Simulation summary

Task: estimate the optB88-vdW result for neutral antisite Hg on the Se sublattice in tiemannite (HgSe) (32-atom cell, Hg-rich).
Answer: formation energy E_f 1.41 eV

Task: estimate the LDA result for an isolated sheet of MoSTe [P63mc] (5 layers) (remark: doubtful).
Answer: work function 3.63 eV

Task: estimate the LDA result for an isolated sheet of PbSeO3 [P21/m] (1 layer).
Answer: E_vac − E_CBM 2.49 eV

Task: estimate the PBE result for the (110) face of Mg2ZnPd [Fm-3m] (9.1 Å film).
Answer: work function 3.84 eV

In experiments on Mn2V2O7 (C2/m), a = 6.713, b = 8.725, c = 4.969 Å (beta, monoclinic, diffraction, on the paper's own axes) and the density is 3.8 g/cm³ (thortveitite type, X-ray).
Q: What does r2SCAN give for β-Mn2V2O7?
A: The a-axis length is 6.423 angstrom, the unit cell dimension b is 8.692 angstrom, the cell parameter along the c axis is 4.996 angstrom, the density is 3.944 g/cm3, the average nearest-neighbor distance is 1.789 angstrom and the conventional unit-cell parameter β is 102.2 degrees.

Task: estimate the PBE result for a neutral S vacancy (site 2 of 3) in a sheet of ZrSSe (24-atom cell, from the pure elements) (remark: doubtful).
Answer: formation energy E_f 2.70 eV

Q: What does r2SCAN give for F substituting for O (site 2 of 6) in Hf3ZrO8 [Pmm2] (1 in 16) (remark: doubtful)?
A: The net spin magnetization integrated over the cell is 0.000 Bohr magnetons and the maximum spin magnetic moment on a single atom is 0.000 Bohr magnetons.

Task: estimate the LDA result for the (100) surface of Te8Se [C2] (3.7 Å film) (remark: doubtful: it includes the strain energy of another functional's geometry).
Answer: γ_surf 0.26 J m-2

Task: estimate the PBE result for I replacing Se (next to 2 Mo and 1 W) in ordered W0.5Mo0.5Se2 [Pmma] (1 in 16) (remark: doubtful: it includes the strain energy of another functional's geometry).
Answer: ΔE_sub 1.83 eV

When KCl (Fm-3m) is measured, the ionisation energy is 8.72 eV (photoelectric threshold).
Q: What does PBE0@PBE give for the (110) face of CsCl-type KCl (7.9 Å film)?
A: The IP is 6.92 eV.

Task: estimate the PBEsol result for a neutral vacancy on the Hf sublattice (site 2 of 2) in Hf2Ta3NbC6 [Pm] (24-atom cell).
Answer: density of states within about 0.4 eV of the Fermi energy 0.262 states/eV per atom

Task: estimate the PBE result for a neutral vacancy on the In sublattice in AgInTe2 [R3m] (28-atom cell).
Answer: mean outward displacement of first-shell atoms from the defect site -0.162 angstrom and displacement d_max of the most displaced host atom 0.343 angstrom

Q: What does PBEsol give for the (11-20) face of Ga2Al3AsSb4 [R3m] (6.4 Å film)?
A: The average nearest-neighbor distance is 2.596 angstrom, the vertical distance between the film's topmost and bottommost nuclei is 4.934 angstrom and the minimum nearest-neighbour distance is 2.430 angstrom.

Task: estimate the LDA+SOC result for NbMoW2S3Se5 [Pm].
Answer: density of states within about 0.4 eV of the Fermi energy 0.249 states/eV per atom

Task: estimate the r2SCAN result for In replacing Mg (site 2 of 2) in CdMg2ZnTe4 [Cm] (25% In).
Answer: computed widest gap in the density of states around E_F 0.943 eV and computed energy of the lowest unoccupied state relative to the highest occupied state 0.000 eV

Q: What does MACE-MPA-0 (machine-learned potential) give for neutral antisite Li on the Ag sublattice in Li4AgCuBi2 [R3m] (32-atom cell, from the pure elements)?
A: The formation energy E_f is -0.65 eV.

In experiments on MoTe2 (P21/m), a = 6.339, b = 3.466, c = 13.844 Å (1T' monoclinic, X-ray diffraction, on the paper's own axes).
Task: estimate the r2SCAN+D3(BJ) result for MoTe2 [P21/m].
Answer: a-axis length 6.328 angstrom, unit cell dimension b 3.500 angstrom and cell parameter along the c axis 13.94 angstrom

Q: What does HSE06@PBE give for neutral H in an interstitial position in CaS [I4/mmm] (under -1.5% of biaxial strain in the (001) plane, 32-atom cell)?
A: The computed energy of the lowest unoccupied state relative to the highest occupied state is 1.423 eV, the net spin magnetization integrated over the cell is 1 Bohr magnetons and the maximum spin magnetic moment on a single atom is 0.145 Bohr magnetons.

Task: estimate the PBE+D3(BJ) result for an isolated sheet of GaTeCl [Pnnm] (1 layer).
Answer: E_vac − E_CBM 4.20 eV

Q: What does r2SCAN give for LaSH [P4/nmm]?
A: The effective mass of electrons is 0.44 m0.

Task: estimate the PBE result for BaPbHfZrO6 [Pmmm] (remark: doubtful).
Answer: effective mass of electrons 0.66 m0

Q: What does PBEsol give for the (11-20) face of InScZnO4 [R3m] (3.4 Å film)?
A: The E_vac − E_CBM is 3.61 eV.

Q: What does PBEsol give for AlGaS3 [R3c]?
A: The bulk modulus B_0 is 101 GPa.

Experiment gives PbSe (Fm-3m) a smallest direct gap of 0.29 eV (rocksalt, 300 K).
Task: estimate the HSE06@PBE result for rock-salt PbSe [Fm-3m].
Answer: computed lowest direct bandgap 0.757 eV